Simulation summary

Sc(AsF6)F2 in R-3m by r2SCAN+rVV10 => volume 11.8 Å³/atom
PtMn3 in P6_3/mmc by DFT-r2SCAN => volume 14.6 Å³/atom; vs observed: PtMn3 (Pm-3m): volume 14.08 Å³/atom (diffraction)
YTiN in Pmmn by DFT-r2SCAN => volume 17.1 Å³/atom
SnIrCo2 in I4/mmm by DFT-r2SCAN => volume 14.0 Å³/atom
TlCo2Sc in Pmma by DFT-PBEsol => volume 16.2 Å³/atom
Al2O3 in Cc by DFT-r2SCAN => volume 12.6 Å³/atom; vs observed: Al2O3 (R-3c): volume 8.49 Å³/atom (298 K, diffraction)
SrRbSb in P4/nmm by r2SCAN+rVV10 => volume 45.0 Å³/atom
Ag2SrO2 in I4_1/amd by r2SCANh => volume 16.6 Å³/atom
NiMn3TiZr in R3 by DFT-r2SCAN => volume 15.0 Å³/atom
Fe2MnGe in P4/mmm by DFT-r2SCAN => volume 12.3 Å³/atom
MoCa in P4/nmm by DFT-r2SCAN => volume 29.3 Å³/atom
SnSr3O4 in Pca2_1 by DFT-r2SCAN => volume 17.7 Å³/atom
Nb2Ag2S5 in Pmm2 by r2SCAN+rVV10 => volume 22.9 Å³/atom
CaFeIn3O4 in R3m by DFT-r2SCAN => volume 18.2 Å³/atom
ZnCuScP2 in P3m1 by DFT-r2SCAN => volume 16.2 Å³/atom
Re2RuZn2P3 in Pm by r2SCAN+rVV10 => volume 14.3 Å³/atom
CuLaSiTe4 in P-42m, no spin by r2SCAN+rVV10 => volume 29.6 Å³/atom
Fe4Ta in I4/mmm by DFT-r2SCAN => volume 12.8 Å³/atom
MoMg3 in Cmcm by DFT-r2SCAN => volume 18.9 Å³/atom
Sn4Sr in R-3m by DFT-r2SCAN => volume 34.4 Å³/atom; vs observed: Sn4Sr (Cmcm): volume 28.32 Å³/atom (293 K, diffraction)
Cu4Pd3Ni in Im-3m by DFT-r2SCAN => volume 12.8 Å³/atom
KFr2Sb in F-43m by r2SCAN+rVV10 => volume 45.8 Å³/atom
SnGaO2 in Pna2_1 by r2SCAN+rVV10 => volume 15.4 Å³/atom
Ni3WP5 in P4/mmm by r2SCAN+rVV10 => volume 13.7 Å³/atom